Calculated properties

## Li<sub>2</sub>Mn<sub>3</sub>AsO<sub>8</sub> [C2/m]
PBE+U results
total magnetic moment per atom: 0.29 μB per atom

## trigonal VWS₃Se [No. 156]
optB88-vdW results
total magnetic moment per atom: 0.10 μB per atom

## FeNiTi<sub>2</sub>O<sub>6</sub> [R3], +2% biaxial strain in the (0001) plane
DFT-PBE results
total magnetic moment per atom: 0.60 μB per atom

## full-Heusler MnNi<sub>2</sub>Sb
DFT-r2SCAN results
total magnetic moment per atom: 1.08 μB per atom
expt.: saturation moment per atom = 0.925 μB (low-temperature magnetization)

## perovskite yttrium chromite, -1% biaxial strain in the (100) plane
revTPSS results
remark: not the ground state
total magnetic moment per atom: 0.60 μB per atom

## MnFePtNi [P4mm], +3% biaxial strain in the (100) plane
DFT-PBEsol results
total magnetic moment per atom: 0.00 μB per atom

## SRO (SrRuO<sub>3</sub>) [Imma], +1.5% biaxial strain in the (001) plane
HSE03 results
total magnetic moment per atom: 0.40 μB per atom
expt.: unstrained SrRuO3 (Pnma): saturation moment per atom = 0.32 μB

## LiSrTiH<sub>6</sub> [F-43m], -3% uniaxial strain along [111]
DFT-PBEsol results
total magnetic moment per atom: 0.11 μB per atom

## Rb3Fe2CoF9 [P4/mmm]
PBE+U results
total magnetic moment per atom: 0.33 μB per atom

## CoZnTe<sub>2</sub> [P3m1], +0.75% biaxial strain in the (11-20) plane
DFT-PBE results
total magnetic moment per atom: 0.52 μB per atom

## HfCrCN [R3m]
SCAN results
total magnetic moment per atom: 0.69 μB per atom

## WTa5Cr2N8 [C2/m], spins ferromagnetic
DFT-PBE results
total magnetic moment per atom: 0.08 μB per atom

## Sr4Ca3Ni3 [P63mc]
DFT-PBE results
total magnetic moment per atom: 0.00 μB per atom

## MgTi<sub>2</sub>O<sub>4</sub> [I4/mmm]
DFT-PBE results
total magnetic moment per atom: 0.29 μB per atom

## CoZnVO<sub>4</sub> [P4<sub>1</sub>22]
PBE+U results
total magnetic moment per atom: 0.00 μB per atom

## FeCo2Ni [P4mm], on the lattice of FeCo2Pd
DFT-r2SCAN results
total magnetic moment per atom: 1.86 μB per atom

## Co<sub>2</sub>PtNi [Pmmm]
DFT (LDA) results
total magnetic moment per atom: 1.10 μB per atom

## GdTaO4 [P2/c], +3% biaxial strain in the (001) plane
DFT-PBEsol results
total magnetic moment per atom: 1.17 μB per atom
expt.: unstrained GdTaO4 (C2/c): saturation moment per atom = 1.147 μB (powder, saturating magnetisation at 2 K and 9 T)

## Na<sub>4</sub>MgNi<sub>3</sub>F<sub>12</sub> [Cmmm]
DFT-r2SCAN results
total magnetic moment per atom: 0.10 μB per atom

## Mn<sub>4</sub>HgPb [P-6m2], -1.2% biaxial strain in the (10-10) plane
revTPSS results
total magnetic moment per atom: 0.04 μB per atom

## Ba<sub>2</sub>InReO<sub>6</sub> [Fm-3m]
vdW-DF-C09 results
total magnetic moment per atom: 0.20 μB per atom

## Mn<sub>2</sub>FePt [P4/mmm]
DFT-PBE results
total magnetic moment per atom: 1.76 μB per atom

## La3Mn3Al2C2 [P-4m2], at 12 GPa
DFT-PBEsol results
total magnetic moment per atom: 0.64 μB per atom

## Sr<sub>2</sub>MnVO<sub>6</sub> [P4/mmm]
DFT-PBEsol results
total magnetic moment per atom: 0.28 μB per atom

## vanadium disulfide (VS<sub>2</sub>), two-dimensional crystal
DFT-PBE results
total magnetic moment per atom: 0.31 μB per atom

## GdRu<sub>4</sub>Ga<sub>8</sub> [I4/mmm], +1.5% biaxial strain in the (001) plane
DFT-PBEsol results
total magnetic moment per atom: 0.51 μB per atom

## Co<sub>3</sub>Cu<sub>2</sub> [P3m1], +1% biaxial strain in the (0001) plane
DFT-PBE results
total magnetic moment per atom: 0.95 μB per atom

## TaWCo<sub>6</sub> [P4/mmm], -1.2% uniaxial strain along [110]
DFT-PBE results
remark: doubtful
total magnetic moment per atom: 0.12 μB per atom

## Li<sub>3</sub>Ti<sub>2</sub>Zn<sub>3</sub> [P4mm], on the lattice of Li3Mn2Zn3
DFT-PBE results
total magnetic moment per atom: 0.14 μB per atom

## WVSeTe3 [P3m1], +2.4% biaxial strain in the (0001) plane
optB88-vdW results
total magnetic moment per atom: 0.16 μB per atom

## MnCoPd6 [P4/mmm]
LDA (VWN) results
total magnetic moment per atom: 0.93 μB per atom

## manganese monoxide (MnO) [R-3m], +2% uniaxial strain along [11-20]
DFT-PBE results
total magnetic moment per atom: 0.00 μB per atom